DFT results

formula, symmetry, case, experiment, functional, remark, result
Mg2SnSiO6, R3, -, -, PBEsol+D3(BJ), -, Debye temperature from elastic wave velocities 700.4 K
GeSi3O8, "C2, monoclinic", uniaxial [010] strain of -2.4%, -, HSE06@PBE, -, computed band gap 6.8 eV
Mn2Pd3Ag3, I4mm, +0.75% uniaxial strain along [001], -, SevenNet-l3i5 (machine-learned potential), -, strain energy Es 0.201 meV per atom; stress along the uniaxial loading direction (positive for tension) 0.543 GPa
AgCo, "P-6m2, hexagonal", "-3% [11-20] uniaxial strain, lateral dimensions fixed", -, PW91, -, computed band gap 0.0 eV
W3TaTi2, "P3m1, trigonal", -, -, GGA-PBEsol, -, D(E) averaged from about 0.2 eV below to about 0.2 eV above EF 1.063 states/eV per atom
GaIn2Te2Se, "Immm, orthorhombic", 3 GPa, -, r²SCAN, -, longest Se bond length in the first coordination shell 2.992 angstrom; dilatation ΔV/V -5.138 %
YGaO3, R-3c, -, -, WC, -, CBM effective mass 0.48 m₀
Zn4AuMn3, "Cmmm, orthorhombic", -, -, WC, -, atomic volume 14 A^3/atom
Al2TiLa3O9, "Cmmm, orthorhombic", under biaxial strain of +1.6% in the (001) plane, -, WC, -, D(E) averaged from about 0.4 eV below to about 0.4 eV above EF 0.241 states/eV per atom; spin polarization P close to the Fermi level 45.81 %; maximum local spin moment 0.658 Bohr magnetons
RbF, Fm-3m, -, bulk modulus 26.2 GPa, SCAN, -, bulk modulus B 32 GPa
Pb2ZrHfO6, P4mm, -, -, GGA-PBEsol, -, crystal density 9.099 g/cc; mean distance to the closest neighbouring atom 2.129 angstrom; length of lattice vector a 5.811 angstrom; cell parameter along the c axis 4.216 angstrom; ⟨d⟩ from the Hf site to its 5 NNs 2.050 angstrom
aluminum antimonide, -, under biaxial strain of -1.5% in the (001) plane, unstrained AlSb (F-43m): volume 28.86 Å³/atom (diffraction), DFT-LDA, -, atomic volume 28 A^3/atom
ZnHgCdSe3, "P3m1, trigonal", -, -, HSE03, "doubtful: differences from other cells or methods may come from unequal k-meshes, smearings or other settings", computed band gap 0.7 eV
Ti3ZrSe8, "P-4m2, tetragonal", under biaxial strain of +2% in the (100) plane, -, GGA-PBEsol, -, cell parameter along the c axis 10.51 angstrom; crystal density 5.166 g/cc; mean distance to the closest neighbouring atom 2.522 angstrom; shortest bond length from Ti to its first coordination sphere 2.484 angstrom; longest Ti bond length in the first coordination shell 2.606 angstrom; strain along the (100) plane normal -0.481 %
Al4GaP5, "Cm, monoclinic", -, -, PET-OMAD-S+D3(BJ) (machine-learned potential), -, arithmetic mean of the Voigt and Reuss shear moduli 42.80 GPa; VRH-averaged elastic modulus E 110.3 GPa; ν (Hill average) 0.289; calculated Vickers hardness (empirical relation) 6.463 GPa; polycrystalline longitudinal elastic wave velocity vl 7.202 km/s; transverse elastic wave velocity in the polycrystal 3.926 km/s
BiV3Sb, "R-3m, rhombohedral", -, -, r²SCAN, -, length of lattice vector a 5.616 angstrom; cell parameter along the c axis 20.06 angstrom; crystal density 8.793 g/cc; mean distance to the closest neighbouring atom 2.682 angstrom; shortest bond length from Sb to its first coordination sphere 2.753 angstrom; longest Sb bond length in the first coordination shell 2.787 angstrom